PBE run on B1 lithium chloride finished: shear modulus (Hill average) = 21.12 GPa, Young's modulus (Hill average) = 52.44 GPa, elastic constant C11 = 55.63 GPa, elastic constant C12 = 22.91 GPa, elastic constant C44 = 25.05 GPa, Poisson's ratio (Hill average) = 0.242 [observed: shear modulus = 19.26 GPa (rock salt, 295 K, Hill average of measured single-crystal constants, ultrasonic pulse), Young's modulus = 47.97 GPa (NaCl structure, polycrystal, 298 K, Voigt-Reuss-Hill average of single-crystal constants, from single-crystal elastic constants), C11 = 49.4 GPa (single crystal, 300 K), C12 = 22.6 GPa (rock salt, single crystal), C44 = 24.6 GPa (NaCl structure, single crystal, 298 K, adiabatic, ultrasonic), Poisson's ratio = 0.248 (NaCl structure, polycrystal, 298 K, Voigt-Reuss-Hill average of single-crystal constants, from single-crystal elastic constants)]
r2SCAN run on Cd₂SnO₄ (cadmium orthostannate) [#55] finished: shear modulus (Hill average) = 52.74 GPa, Young's modulus (Hill average) = 142.2 GPa
SevenNet-l3i5 (machine-learned potential) run on ScInN2 [P2/m] finished: shear modulus (Hill average) = 89.37 GPa, Young's modulus (Hill average) = 229.8 GPa, Poisson's ratio (Hill average) = 0.285
PET-MAD-S 1.6 (machine-learned potential) run on Pt₂GeSi [#4] (remark: doubtful) finished: shear modulus (Hill average) = 48.23 GPa, Young's modulus (Hill average) = 132.5 GPa, Poisson's ratio (Hill average) = 0.374, longitudinal speed of sound in a polycrystal = 4.293 km/s, transverse speed of sound in a polycrystal = 1.927 km/s, elastic Debye temperature = 258.5 K
PBEsol run on rock-salt lead(II) telluride finished: shear modulus (Hill average) = 27.12 GPa, Young's modulus (Hill average) = 67.76 GPa, elastic constant C11 = 125.6 GPa, elastic constant C12 = 4.71 GPa, elastic constant C44 = 14.79 GPa, Poisson's ratio (Hill average) = 0.249 [observed: shear modulus = 22 GPa (cubic, polycrystal, 293 K, isotropic average from single-crystal data), Young's modulus = 56 GPa (cubic, polycrystal, 293 K, isotropic average from single-crystal data), C11 = 108 GPa (303.2 K, measured by Houston et al.), C12 = 7.64 GPa (single crystal, 303.2 K), C44 = 13.4 GPa (300 K), Poisson's ratio = 0.28 (300 K, ultrasonic pulse-echo)]
PET-MAD-S 1.6 (machine-learned potential) run on GaLiCs₂H₆ [#164] finished: shear modulus (Hill average) = 11.82 GPa, Young's modulus (Hill average) = 29.10 GPa, elastic constant C11 = 34.59 GPa, elastic constant C12 = 14.34 GPa, elastic constant C13 = 0.23 GPa, elastic constant C33 = 64.70 GPa
PET-OMat-S+D3(BJ) (machine-learned potential) run on Sn₅C₄Ge [#82] finished: shear modulus (Hill average) = 67.14 GPa, Young's modulus (Hill average) = 164.8 GPa, elastic constant C11 = 175.7 GPa, elastic constant C12 = 54.97 GPa, elastic constant C13 = 71.31 GPa, elastic constant C33 = 160.5 GPa
GFN1-xTB (tight binding) run on GaBAl₆P₈ [#1] finished: shear modulus (Hill average) = 38.93 GPa, Young's modulus (Hill average) = 99.42 GPa, highest zone-centre vibration of the computed cell = 473.9 cm⁻¹, energy of mixing from GaAl3P4 and BAl3P4 in the Cc structure = 7.874 meV/atom, Poisson's ratio (Hill average) = 0.277, Vickers hardness (empirical estimate) = 5.878 GPa
PET-OMat-S (machine-learned potential) run on Sn₈AuPd [#21] finished: shear modulus (Hill average) = 15.65 GPa, Young's modulus (Hill average) = 42.51 GPa
PET-OMat-S (machine-learned potential) run on Nb₃ZrC₂N₂ [#156] finished: shear modulus (Hill average) = 133.7 GPa, Young's modulus (Hill average) = 343.9 GPa, elastic constant C11 = 472.9 GPa, elastic constant C12 = 150.7 GPa, elastic constant C13 = 164.6 GPa, elastic constant C33 = 507.1 GPa
SevenNet-l3i5 (machine-learned potential) run on CoPtNi [Imm2] finished: shear modulus (Hill average) = 78.92 GPa, Young's modulus (Hill average) = 212.6 GPa
PET-OMat-S (machine-learned potential) run on Cu2ZnSnSTe3 [P1] finished: shear modulus (Hill average) = 21.79 GPa, Young's modulus (Hill average) = 57.03 GPa, highest zone-centre vibration of the computed cell = 268.7 cm⁻¹
MACE-MPA-0 (machine-learned potential) run on Mo₅Ti₂ [#12] finished: shear modulus (Hill average) = 79.52 GPa, Young's modulus (Hill average) = 214.9 GPa, Poisson's ratio (Hill average) = 0.351, longitudinal speed of sound in a polycrystal = 6.347 km/s, transverse speed of sound in a polycrystal = 3.040 km/s, elastic Debye temperature = 405.0 K
MACE-MPA-0 (machine-learned potential) run on ZnHgCdS₃ [#156] finished: shear modulus (Hill average) = 17.96 GPa, Young's modulus (Hill average) = 48.44 GPa, elastic constant C11 = 80.32 GPa, elastic constant C12 = 37.56 GPa, elastic constant C13 = 36.87 GPa, elastic constant C33 = 99.48 GPa
PET-OMat-S (machine-learned potential) run on MgSiAs₂ (magnesium silicon arsenide) [#156] finished: shear modulus (Hill average) = 16.25 GPa, Young's modulus (Hill average) = 43.88 GPa, elastic constant C11 = 63.23 GPa, elastic constant C12 = 44.63 GPa, elastic constant C13 = 31.27 GPa, elastic constant C33 = 102.2 GPa
Stillinger-Weber (force field) run on Zn₅Se₂Te₃ [#160] finished: shear modulus (Hill average) = 28.07 GPa, Young's modulus (Hill average) = 74.26 GPa, elastic constant C11 = 122.0 GPa, elastic constant C12 = 57.42 GPa, elastic constant C13 = 44.03 GPa, elastic constant C33 = 99.37 GPa
MACE-MPA-0 (machine-learned potential) run on Sn₂Ni₃Cu₂ [#12] finished: shear modulus (Hill average) = 17.82 GPa, Young's modulus (Hill average) = 49.97 GPa, Poisson's ratio (Hill average) = 0.402, longitudinal speed of sound in a polycrystal = 3.713 km/s, transverse speed of sound in a polycrystal = 1.502 km/s, elastic Debye temperature = 200.0 K
PET-MAD-S 1.6 (machine-learned potential) run on PtAuSn8 [C222] finished: shear modulus (Hill average) = 22.08 GPa, Young's modulus (Hill average) = 58.30 GPa
PET-OMAD-S (machine-learned potential) run on Nb₄C₂PS [#187] finished: shear modulus (Hill average) = 111.2 GPa, Young's modulus (Hill average) = 282.0 GPa, elastic constant C11 = 325.4 GPa, elastic constant C12 = 117.1 GPa, elastic constant C13 = 156.3 GPa, elastic constant C33 = 318.7 GPa
PET-OMat-S (machine-learned potential) run on VW₂TiO₈ [#8] finished: shear modulus (Hill average) = 47.36 GPa, Young's modulus (Hill average) = 129.3 GPa, highest zone-centre vibration of the computed cell = 886.0 cm⁻¹
LDA run on Pb4Te3S [Pm-3m] (remark: doubtful) finished: shear modulus (Hill average) = 31.60 GPa, Young's modulus (Hill average) = 78.90 GPa, Poisson's ratio (Hill average) = 0.248, longitudinal speed of sound in a polycrystal = 3.329 km/s, transverse speed of sound in a polycrystal = 1.927 km/s, elastic Debye temperature = 204.2 K
PET-OMat-S (machine-learned potential) run on Cd₆Zn₂S₃Se₅ [#8] finished: shear modulus (Hill average) = 17.93 GPa, Young's modulus (Hill average) = 48.04 GPa, highest zone-centre vibration of the computed cell = 292.0 cm⁻¹, Poisson's ratio (Hill average) = 0.340, longitudinal speed of sound in a polycrystal = 3.842 km/s, transverse speed of sound in a polycrystal = 1.893 km/s
MACE-MPA-0 (machine-learned potential) run on In₂PAs [#122] finished: shear modulus (Hill average) = 25.22 GPa, Young's modulus (Hill average) = 66.61 GPa, elastic constant C11 = 81.92 GPa, elastic constant C12 = 51.84 GPa, elastic constant C13 = 52.00 GPa, elastic constant C33 = 81.66 GPa
MACE-MPA-0 (machine-learned potential) run on Mg6CoNi2 [P2] finished: shear modulus (Hill average) = 25.16 GPa, Young's modulus (Hill average) = 66.40 GPa, highest zone-centre vibration of the computed cell = 270.1 cm⁻¹, energy of mixing from Mg2Ni and Mg2Co in the P6222 structure = 9.800 meV/atom